DFT results

HSE06 predicts that Ba₃Er₄O₉ (space group #143) (remark: 4f levels left out) has a theoretical band gap of 4.9 eV.
HSE06+D3 gives NaBiS₂ (space group #166) a theoretical band gap of 2.1 eV. When NaBiS2 (alloy, Fm-3m) is measured, the band gap is 1.4 eV (nanostructure, optical absorption).
r²SCAN gives UNpAlB6 (space group Pbam) a theoretical band gap of 0.0 eV.
HSE06 predicts that Rb₂MoO₄ (space group #70) has a theoretical band gap of 6.1 eV.
HSE06 predicts that melilite-type Na₂LiBe₂F₇ has a theoretical band gap of 9.3 eV.
HSE06 gives Pr2SnS5 (space group Pbam) (remark: 4f levels left out) a theoretical band gap of 0.6 eV.
PBE gives EuNi₂B₂C (space group #139) a theoretical band gap of 0.0 eV.
HSE06 gives Ge₃N₄ (space group #220) a theoretical band gap of 3.4 eV.
r²SCAN predicts that Ba₃UO₆ (space group #225) has a theoretical band gap of 2.3 eV.
r²SCAN+rVV10 predicts that K₆Si₂O₇ (space group #14) has a theoretical band gap of 4.1 eV.
GW (G₀W₀@HSE06) gives K₄ZnP₂ (space group #166) (start: HSE06) a theoretical band gap of 2.3 eV.
PBE predicts that ReMnB (space group Pnma) has a theoretical band gap of 0.0 eV.
r²SCAN gives full-Heusler Fe₂TiSi a theoretical band gap of 0.8 eV. As measured, Fe2TiSi (full Heusler L2_1, Fm-3m) has a band gap of 0.4 eV (film, 300 K, optical absorption).
HSE06 gives NaTl₂VSe₄ (space group #121) a theoretical band gap of 2.0 eV.
r²SCAN+rVV10 gives RbSmTe₂ (space group #166) (remark: 4f levels left out) a theoretical band gap of 1.5 eV.
PBE predicts that Ti₃SnN (space group #221) has a theoretical band gap of 0.0 eV.